We ran r²SCAN on Mn2Ir5Rh5 (Pmmm) ([010]–[100] shear strain: +1.5%) and found that its density of states within about 0.4 eV of the Fermi energy is 0.951 states/eV per atom, its spin polarization P close to the Fermi level is 26.38 % and its largest local magnetic moment (spin contribution) is 3.464 μB.
We ran vdW-DF-cx on Ti4SnSiC2 (P-6m2) and found that its density of states within about 0.2 eV of the Fermi energy is 0.407 states/eV per atom.
We ran PBEsol on SrCaNi4F12 (C2/m) (-1% biaxial strain in the (001) plane) and found that its total magnetic moment per atom is 0.44 Bohr magnetons per atom.
When ordered Cd0.5Zn0.5Se0.75Te0.25 (C2) is calculated with PBEsol, the a-axis length is 13.20 Å, the lattice parameter b is 5.985 Å, the unit-cell parameter c is 5.993 Å, the ρ is 5.643 g/cm^3, the avg. NN distance r_NN is 2.517 Å and the lattice parameter β (conventional cell) is 116.5 deg.
We ran r²SCAN on Cu3Se2 (R32) (biaxially strained by +3.6% in the (0001) plane, cell otherwise fixed) and found that its avg. NN distance r_NN is 2.523 Å, its shortest Se nearest-neighbour distance is 2.523 Å and its first-shell Se bond distance (max.) is 2.529 Å.
When CaLaMn4As4 (P4/mmm) is calculated with PBEsol+SOC, the total magnetic moment per atom is 1.32 Bohr magnetons per atom.
When Ba3Mo2O9 (R-3m) is calculated with r²SCAN, the ΔE_f is -2.83 eV per atom.
We ran r²SCAN on Rh3NiGa2 (P-3m1) (-1% uniaxial strain along [1-100]) and found that its density of states within about 0.2 eV of the Fermi energy is 0.512 states/eV per atom, its spin polarization P close to the Fermi level is -63.50 %, its largest local magnetic moment (spin contribution) is 1.010 μB, its E_strain is 1.181 meV/atom and its σ (uniaxial, tension positive) is -2.531 GPa.
When Hf2N2Se (P63/mmc) is calculated with PBEsol, the ΔE_f is -1.74 eV per atom.
We ran optB88-vdW on ZrSnSe2Te2 (P2/m) (remark: doubtful: it includes the strain energy of another functional's geometry) and found that its ΔE_f is -0.65 eV per atom.
We ran HSE06 on Pb3ZnTe4 (P-43m) and found that its calculated E_g (direct) is 1.335 eV and its median of the optical transition energies is 4.081 eV.
When ScTlSe2 (R-3m) is calculated with PET-OMat-S (machine-learned potential), the elastic constant C44 is 24.98 GPa, the Poisson's ratio ν_H in the Hill approximation is 0.263, the longitudinal wave speed c_L in a polycrystal is 3.430 km s⁻¹, the transverse wave speed c_T in a polycrystalline solid is 1.945 km s⁻¹ and the Θ_D (elastic) is 215.7 K.
When Y2Ag (P-62m) (P = 4 GPa) is calculated with WC, the density of states within about 0.2 eV of the Fermi energy is 0.753 states/eV per atom.
We ran PBEsol on Pt5Cu (P4/mmm) and found that its ΔE_f is -0.04 eV per atom.
When B4P3As (R3m) is calculated with LDA, the ΔE_f is -0.35 eV per atom.
When ZnLuAlSe4 (I-4) is calculated with AM05, the lowest q = 0 optical phonon frequency ν_opt (minus sign if imaginary) is 60.87 cm⁻¹.
When Fe6GeO8 (Fm-3m) (P = 6 GPa) is calculated with LAK, the calculated VBM–CBM gap is 0.00 eV.
We ran r²SCAN on Zr3TiSe4 (Fdd2) (-0.8% biaxial strain in the (100) plane) and found that its a-axis length is 12.26 Å, its lattice parameter b is 14.43 Å, its unit-cell parameter c is 6.963 Å, its ρ is 6.873 g/cm^3, its avg. NN distance r_NN is 2.687 Å and its shortest Se nearest-neighbour distance is 2.664 Å.
We ran AM05 on RbCuWO4 (I-4) and found that its average volume per atom is 19.5 Å3/atom.
We ran LAK on Sb2Al2NAs3 (P-4m2) and found that its average volume per atom is 24.8 Å3/atom.
We ran GFN1-xTB (tight binding) on NbMo2S3Se3 (P3m1) (under uniaxial strain of -1% in the [1-100] direction) (remark: doubtful: it relaxed to a cell whose proportions differ from the given one's by over 8%) and found that its average volume per atom is 17.8 Å3/atom.
We ran PBEsol on Fe2Te (C2/m) (remark: doubtful) and found that its unit-cell parameter c is 7.798 Å.
When MnS2 (P-3m1) is calculated with LDA, the average volume per atom is 14.9 Å3/atom. Experiment gives MnS2 (Pa-3) a volume of 18.76 Å³/atom (diffraction).
We ran LDA on TaAg (Cmme) and found that its calculated VBM–CBM gap is 0.00 eV.